Computed values

InRbTe2 (I4/mcm, tetragonal) by r2SCAN+rVV10 → directionally averaged hole effective mass (harmonic mean) 0.698 m_e
P2Rh2Sr (I4/mmm, tetragonal) by DFT (PBEsol) → density 6.617 g/cm³, mean nearest-neighbor separation 2.514 angstrom, length of lattice vector a 3.908 angstrom, c-axis length 11.68 angstrom, average Sr-site bond length (20 nearest neighbors) 3.470 angstrom; vs experimental value: a = 3.937, c = 11.715 Å (single crystal, 297.9 K, single-crystal X-ray diffraction)